Simulation summary

When trigonal PbMg5Se6 [P3m1] is calculated with DFT (PBE), the theoretical Eg is 1.59 eV. When HfZr2SiO8 [C2/m] is calculated with r2SCAN meta-GGA, the heat of formation is -3.45 eV/atom. We ran DFT-LDA on tetragonal In2NSb [P-4m2] and found that its volume per atom is 22.9 Å^3/atom. When orthorhombic Ta2TiSi6 [C222] is calculated with optB86b-vdW, the mean density of states in a window of roughly ±0.2 eV centred on EF is 0.245 states/eV per atom. We ran r2SCAN meta-GGA on triclinic MnCu2Hf2F14 [P1] and found that its highest spin moment of any atom is 4.540 μB. When beta-H2CdO2 is calculated with r²SCAN+D3(BJ)-ATM, the theoretical Eg is 2.31 eV. Experimentally, H2CdO2 (P-3m1) has a band gap of 4.45 eV (nanostructure, 40 nm, optical absorption). When trigonal RuCo5 [P-3m1] (-2.4% (0001) biaxial strain) is calculated with DFT (PBE), the volume per atom is 11.1 Å^3/atom. We ran AM05 on a 2D form of InSe (biaxial in-plane strain ε = +1%) and found that its strain energy is 1.388 meV atom⁻¹ and its avg. in-plane σ2D (tension > 0) is 0.613 N/m. When orthorhombic YNiCu [Imma] is calculated with MACE-MPA-0 (machine-learned potential), the lowest q = 0 optical phonon frequency ν_opt (minus sign if imaginary) is 78.99 1/cm. When a sheet of GeBiSbTe4 (+2% uniaxial strain in its plane, at right angles to a shortest lattice vector) is calculated with PET-MAD-S 1.6 (machine-learned potential), the strain energy is 1.945 meV atom⁻¹ and the uniaxial stress (tension positive) is 1.369 N/m. When Bi2FeAlO6 [R3] is calculated with MACE-MPA-0 (machine-learned potential), the shear modulus (VRH average) is 48.40 GPa, the VRH Young's modulus is 125.8 GPa, the stiffness matrix element C11 is 220.6 GPa, the stiffness matrix element C12 is 106.3 GPa, the stiffness matrix element C13 is 38.18 GPa and the stiffness matrix element C33 is 164.8 GPa. When HfZrCN [P21/m] is calculated with DFT-LDA, the mean density of states in a window of roughly ±0.2 eV centred on EF is 0.257 states/eV per atom.